Calculated properties

Pb2H3Cl (P-3m1, trigonal), using the Pb2H3Br cell parameters / r²SCAN / optical transition energy (median): 4.404 eV
SrCaMgPAs (Cmc21), +3.6% biaxial strain in the (100) plane, other dimensions held / DD-PBE0 / calculated VBM–CBM gap: 1.81 eV
rock-salt CdS, +3.6% (111) biaxial strain, out-of-plane dimension fixed / DFT-LDA / strain-induced change in total energy: 29.41 meV/atom / ⟨σ∥⟩ (tension positive): 6.251 GPa
C22H12S2 (P2_1, monoclinic), shear strain of +3% between the [010] and [100] directions / rVV10 / average nearest-neighbor distance: 1.213 Å / distance from hydrogen to the closest atom in its first coordination shell: 1.089 Å / first-shell H bond distance (max.): 1.092 Å
RhLaH6 (R-3m, rhombohedral) / MACE-MPA-0 (machine-learned potential) / lowest q = 0 optical phonon frequency ν_opt (minus sign if imaginary): 66.47 cm^-1
BiCu3Te4 (P-43m, cubic) / SOGGA / formation energy from the elements: 0.02 eV atom⁻¹
Ga3AlAg6 (Cm, monoclinic) / DFT-LDA (remark: doubtful: it includes the strain energy of another functional's geometry) / formation energy from the elements: -0.03 eV atom⁻¹
Sn3Se4 (P2_1/c, monoclinic) / rVV10 / lowest q = 0 optical phonon frequency ν_opt (minus sign if imaginary): 21.34 cm^-1
Cu2UP2O10 (C2/m, monoclinic), +2% biaxial strain parallel to (010) / GGA-PBEsol / volume: 13.4 Å³ per atom
Pt7Co6Fe (C2/m, monoclinic), +2% biaxial strain parallel to (001) / GGA-PBEsol / unit-cell edge length a: 8.416 Å / lattice constant b: 3.836 Å / unit cell dimension c: 11.64 Å / D_calc: 15.86 g/cm³ / average nearest-neighbor distance: 2.599 Å / distance from cobalt to the closest atom in its first coordination shell: 2.596 Å
Bi2CoSr3O9 (P-3m1, trigonal) / GGA-PBEsol / lowest q = 0 optical phonon frequency ν_opt (minus sign if imaginary): -164.7 cm^-1
IrGe (Pnma, orthorhombic) / HSE / ΘD (elastic): 274.8 K [expt.: Debye temperature 160 K (polycrystal, calorimetric, T^3 term of normal-state low-temperature heat capacity)]
Co3Ni5Al4 (P3m1) / SevenNet-l3i5 (machine-learned potential) / volume: 11.6 Å³ per atom
K2CaSe2 (P-3m1, trigonal) / revM06 / calculated VBM–CBM gap: 4.04 eV
In3PAs2 (I-4m2, tetragonal) / GFN1-xTB (tight binding) / volume: 27.5 Å³ per atom
IrRbF6 (R-3m, rhombohedral) / r²SCAN / volume: 16.2 Å³ per atom
Ta2O5 (C2/m, monoclinic), shear strain of +3% between the [001] and [010] directions / HSE / strong optical absorption onset E_onset at 10 μm⁻¹: 5.214 eV / power reflection coefficient at 589 nm: 8.615 % / index of refraction n for 589 nm light: 1.831 / optical constant k at λ = 589 nm: 0.000 / index of refraction n for 193 nm light: 2.079 / optical constant k at λ = 193 nm: 0.582 [expt.: unstrained Ta2O5 (phase not stated): refractive index 2.24 (single crystal, at 514.5 nm)]
SnZnCu2S4 (Ama2, orthorhombic) / LDA (VWN) / density of states N(E) averaged over approximately EF ± 0.4 eV: 0.297 states/eV per atom
Bi2ZnBa2 (Ibam, orthorhombic), uniaxial [010] strain of +1.2% / HSE / calculated VBM–CBM gap: 0.61 eV
Pb4STe3 (R-3m), R3m order with 12% unlike pairs / r²SCAN / energy relative to the R-3m ordering: 0.725 meV/atom
Ag2MgSiTe3S (P1, triclinic) / PET-OMat-S (machine-learned potential) / lowest q = 0 optical phonon frequency ν_opt (minus sign if imaginary): 18.49 cm^-1
KPF6 (R-3, rhombohedral), shear strain of +1.8% between the [0001] and [11-20] directions / GLLB-SC (remark: doubtful: the cell may not be fully relaxed) / calculated VBM–CBM gap: 12.99 eV
CuAgGeS3 (Cm), -2.25% biaxial strain in the (001) plane / SevenNet-l3i5 (machine-learned potential) / volume: 20.3 Å³ per atom
CaBa4O5 (I4/m, tetragonal) / MACE-MPA-0 (machine-learned potential) / formation energy from the elements: -2.63 eV atom⁻¹
SnGe (Amm2, orthorhombic), uniaxial [100] strain of -1.5% / r²SCAN (remark: doubtful) / strain-induced change in total energy: 1.068 meV/atom
Bi2Ti2MgHf (I4mm, tetragonal) / HSEsol / calculated VBM–CBM gap: 0.00 eV
Al4In2N5P (P3m1, trigonal) / MACE-MPA-0 (machine-learned potential) / formation energy from the elements: -0.72 eV atom⁻¹
InBiSb2Te6 (C2, monoclinic), C2-type order, 54% pairs of dissimilar atoms / GGA-PBEsol / density of states N(E) averaged over approximately EF ± 0.4 eV: 0.450 states/eV per atom / relative energy vs. the Imm2 ordering with 67% heteroatomic pairs: -1.290 meV/atom
Ga3Cu3SiSe8 (P-4, tetragonal) / MGGAC / calculated minimum direct energy gap: 1.797 eV
Ba2Ca2Zn2AsPBi2 (Cm) / r²SCAN (remark: doubtful: the result may have an error that comes from the set-up or the analysis) / Zn-site bond distance averaged over the first neighbor shell: 2.778 Å
Cu2Fe4Ti5Ta (I4/mmm, tetragonal) / EAM (force field) / elastic constant C44: 90.39 GPa / Hill-averaged Poisson ratio: 0.340 / longitudinal sound velocity vl (polycrystalline): 5.221 km/s / polycrystalline shear wave velocity: 2.569 km/s / ΘD (elastic): 354.7 K
Al6CuAg2 (Immm, orthorhombic) / GGA-PBEsol / volume: 17.4 Å³ per atom